When a nanosheet of ordered GeTe0.5SSe0.5 is calculated with MS2 (remark: doubtful), the density of states within about 0.2 eV of the Fermi energy is 0.284 states/eV per atom.
When PbRu3O8 (Cmmm) is calculated with DFT-PBEsol, the density of states within about 0.4 eV of the Fermi energy is 0.583 states/eV per atom.
We ran DFT (r2SCAN) on ordered GeS0.25Se0.625Te0.125 (Pm) (+2% uniaxial deformation along [100], cell otherwise fixed) and found that its harmonic average of the effective mass of holes over crystal directions is 0.477 mₑ.
We ran PBE+D3(BJ) on InBPSb (R3m) (at 6 GPa) and found that its calculated smallest valence-to-conduction band gap at the same k-point is 0.887 eV.
When Ge7Si (Pmm2) (-1.5% biaxial strain in the (100) plane) is calculated with hybrid DFT (HSE06) (remark: doubtful: the step to a band edge, which was taken from another method's bands, may not hold here), the calculated band gap E_g is 0.69 eV.
When InP (P63mc) (using the InAs cell parameters) is calculated with DFT-PBE (remark: without LO-TO splitting), the highest phonon wavenumber at q = 0 (without LO–TO splitting) is 269 cm-1. When InP (F-43m) is measured, the highest zone-centre phonon is 304 cm⁻¹ (at room temperature, by Raman scattering, on a single crystal).
We ran DFT-PBE on SrPbSn2O6 (P4/mmm) and found that its conduction-band effective mass is 0.21 mₑ.
When tetragonal scheelite NaO4I is calculated with DFT-PBE, the low-frequency dielectric constant is 9.3. Measurements on NaO4I (I41/a) find a static permittivity of 6.3 (scheelite structure, polycrystal, 298 K).
We ran MACE-MPA-0 (machine-learned potential) on SnGeSi3 (R3m) (+1% biaxial strain in the (0001) plane) and found that its V/N is 24.1 Å^3/atom.
We ran HSE06@PBE on KBiHf2O6 (Pmm2) (-3% uniaxial deformation along [010]) and found that its calculated band gap E_g is 4.93 eV.
We ran r²SCAN+D3(BJ)-ATM on Hf3ZrS5Se3 (Cm) and found that its harmonic average of the effective mass of holes over crystal directions is 0.305 mₑ.
When BaAg2Se2 (I4/mmm) (+2% biaxial strain in the (001) plane) is calculated with DFT (r2SCAN), the V/N is 25.6 Å^3/atom.